Computed values

triclinic SrLa₂P₂N₆ [P1̄], neutral missing phosphorus atom, supercell size: 33 atoms, reference: pure elements by PET-OMat-S+D3(BJ) (machine-learned potential) => formation energy 4.99 eV
tetragonal InGa₄P₂As₃ [I4̄m2] by DFT-PBEsol (remark: without LO-TO splitting) => highest zone-center phonon 346 cm-1
orthorhombic YB₂C [Pbam], (100) facet, 13.4 Å slab by MS-B86bl => work function 2.79 eV
ZnTe [F-43m], (110) surface, 8.6 Å film by DFT-PBEsol => electron affinity 3.33 eV [measured: ZnTe (F-43m): electron affinity = 3.5 eV (300 K)]
monoclinic CdAl₄P₄S [Cm] by MS0 => onset of strong absorption (10 per μm) 3.868 eV, reflectance at 589 nm 21.89 %, refractive index at 589 nm 2.759, extinction coefficient at 589 nm 0.000, refractive index at 193 nm 2.086, extinction coefficient at 193 nm 2.648
C40 VSi₂ by DFT-r2SCAN => volume 12.5 Å³/atom [measured: volume = 12.82 Å³/atom (diffraction)]
orthorhombic In₄P₃As [I2₁2₁2₁] by PET-OMAD-S+D3(BJ) (machine-learned potential) => formation energy -0.14 eV/atom
Nb4AgSnC2 [P-6m2], (11-20) surface, 6.3 Å film by DFT (LDA) (remark: doubtful: it includes the strain energy of another functional's geometry) => surface energy 2.51 J/m2
orthorhombic Cu₂InAlO₄ [Imm2], zinc incorporated on the indium sublattice, 1 of 4 replaced by DFT-PBEsol => net spin moment of the cell 1 μB, largest spin moment on one atom 0.127 μB
triclinic As₉Se₄S₂ [P1̄] by vdW-DF-C09 (remark: doubtful: it includes the strain energy of another functional's geometry) => formation energy -0.10 eV/atom
cubic IrPTe [P2₁3] by PET-OMAD-S (machine-learned potential) => formation energy -0.52 eV/atom
LaCmCl6 [P-6] by DFT-PBEsol => hole mass (harmonic mean over directions) 2.085 m_e, shear modulus (Hill average) 20.10 GPa, Young's modulus (Hill average) 51.45 GPa, highest zone-centre vibration of the computed cell 256.7 cm⁻¹, largest spin moment on one atom 6.727 μB, energy of mixing from CmCl3 and LaCl3 in the P63/m structure 4.147 meV/atom